Calculated properties

We ran PBE on RuNi$_6$Al in No. 123 (uniaxial [110] strain of +1.6%, laterally clamped) and found that its density of states within about 0.2 eV of the Fermi energy is 1.069 states/eV per atom, its spin polarization P close to the Fermi level is -21.35 %, its maximum atom-resolved spin moment is 1.339 μB, its strain energy is 2.093 meV per atom and its tension-positive uniaxial stress is 3.986 GPa.
When B$_{13}$C$_2$ in No. 166 ((10$\bar{1}$0) plane strained biaxially by +0.75%) is calculated with MACE-MPA-0 (machine-learned potential), the atomic volume is 7.5 Å3/atom.
When ZrWC$_2$ in No. 187 ((0001) plane strained biaxially by +2.4%) is calculated with r2SCAN, the atomic volume is 12.3 Å3/atom.
Experiment gives unstrained MnSe (P63mc) a volume of 24.70 Å³/atom (diffraction). When manganese monoselenide in No. 119 ((110) plane strained biaxially by -2%) is calculated with MACE-MPA-0 (machine-learned potential) (remark: doubtful), the atomic volume is 26.4 Å3/atom.
We ran EAM (force field) on MgAg$_2$ in No. 71 (uniaxial strain ε = -0.75% along [001]) (remark: doubtful: it relaxed to a cell whose proportions differ from the given one's by over 8%; without LO-TO splitting) and found that its maximum zone-center phonon frequency (no LO-TO splitting) is 267 cm^-1.
When IrCu$_4$Al$_7$ in No. 47 is calculated with LDA, the density of states within about 0.4 eV of the Fermi energy is 0.326 states/eV per atom.
When BaTiO3 (P4mm) is measured, the smallest direct gap is 3.05 eV (298 K, optical absorption). When tetragonal barium metatitanate is calculated with HSE06, the theoretical E$_g$ (direct) is 3.659 eV.
When Zr$_2$NbAl$_9$ in No. 12 is calculated with PBEsol (remark: doubtful: it includes the strain energy of another functional's geometry), the formation enthalpy is -0.46 eV per atom.
When a 2D slab of Cu$_2$Sb$_2$Se$_5$ (under an in-plane biaxial strain of +1%) is calculated with PBE, the density of states within about 0.2 eV of the Fermi energy is 0.662 states/eV per atom, the strain energy is 1.110 meV per atom and the average in-plane stress (tensile positive) is 1.415 N/m.
When Li$_2$TiGeO$_5$ in No. 129 (under 10 GPa) is calculated with PBEsol, the atomic volume is 9.8 Å3/atom.
We ran PBE on HfZrSi2O8 in I-4m2 (-2.4% uniaxial strain along [100]) and found that its atomic volume is 10.9 Å3/atom.
When NaLiAg2Se2 in P4mm is calculated with PBEsol, the lowest ω$_{opt}$(Γ) (< 0 if imaginary) is 42.36 cm^-1.
When GaAlP2 in P3m1 (at 1 GPa) is calculated with PBE+D3(BJ), the atomic volume is 20.1 Å3/atom.
When Hg$_2$SeTe in No. 166 is calculated with vdW-DF, the atomic volume is 28.7 Å3/atom.
When IrRh in P4/mmm (-1.5% biaxial strain in the (001) plane) is calculated with PET-OMAD-S (machine-learned potential) (remark: without LO-TO splitting), the maximum zone-center phonon frequency (no LO-TO splitting) is 207 cm^-1.
We ran MACE-MPA-0 (machine-learned potential) on CoFeNi$_2$ in No. 47 (remark: not the ground state) and found that its Hill shear modulus is 101.3 GPa, its modulus of elasticity (Hill average) is 260.4 GPa, its frequency of the highest optical mode at Γ in the computed cell is 279.2 cm^-1, its Poisson's ratio from the Hill-averaged bulk and shear moduli is 0.286, its longitudinal sound speed in the polycrystalline material is 6.265 km s⁻¹ and its v$_t$ (polycrystal) is 3.432 km s⁻¹.
In the lab, YMg (Pm-3m) shows a volume of 27.37 Å³/atom (diffraction). We ran PBEsol on B2 YMg and found that its atomic volume is 26.5 Å3/atom.
We ran PBEsol on Au$_3$Cu$_3$Sn$_2$ in No. 25 and found that its density of states within about 0.2 eV of the Fermi energy is 0.275 states/eV per atom.
When ScGaO$_3$ in No. 155 is calculated with PBE (remark: doubtful), the hole eff. mass (directional harmonic avg.) is 1.449 m_0.
When V$_6$BiSb in No. 187 ((11$\bar{2}$0) plane strained biaxially by +2%) is calculated with PBE, the unit-cell edge length a is 5.728 angstrom, the unit cell dimension c is 4.696 angstrom, the density ρ is 8.059 g/cm^3, the mean nearest-neighbor separation is 2.536 angstrom, the shortest Sb–X distance (X in the first shell) is 2.798 angstrom and the longest Sb bond length in the first coordination shell is 2.992 angstrom.
When MnFeNi6 in Fm-3m is calculated with PET-OMat-S (machine-learned potential) (remark: without LO-TO splitting), the maximum zone-center phonon frequency (no LO-TO splitting) is 298 cm^-1.
We ran PBE on IrAl$_2$ in No. 123 and found that its density of states within about 0.4 eV of the Fermi energy is 0.329 states/eV per atom.
When a 2D slab of Mo$_3$WS$_8$ (under an in-plane biaxial strain of +0.8%) is calculated with PBE, the strain energy is 1.700 meV per atom and the average in-plane stress (tensile positive) is 1.295 N/m.
We ran PET-MAD-S 1.6 (machine-learned potential) on In$_6$GaSb$_2$As$_5$ in No. 160 and found that its lowest ω$_{opt}$(Γ) (< 0 if imaginary) is 22.99 cm^-1.